How well do first-principles methods describe C15H24CrN3 (R3)?

Volume
- calculated, r2SCAN+rVV10: 8.58 Å³/atom
- lab: 9.09 Å³/atom (293 K, diffraction)